[r2SCAN] ordered Cd0.8Hg0.2S0.8Se0.2 (R3m): conduction-band effective mass = 0.09 m_e
[PBEsol] TaMg2N3 (C2/c): wavenumber of the lowest-lying optical phonon at the Brillouin zone centre (negative if imaginary) = 118.8 cm-1, average ε∞ = 6.206, lattice thermal conductivity (κxx + κyy + κzz)/3 at 300 K = 20.93 W m⁻¹ K⁻¹, lattice thermal conductivity (κxx + κyy + κzz)/3 at 300 K with one isotope per element = 21.10 W m⁻¹ K⁻¹, direction-averaged n(0) = 2.491
[optB86b-vdW] SnCu3 (Immm): computed bandgap = 0.00 eV [measured: SnCu3 (Cmcm): band gap = 0 eV (metallic, no gap)]
[HSE06] CaYPt4Zn2 (P-6m2): V/N = 19.1 Å³/atom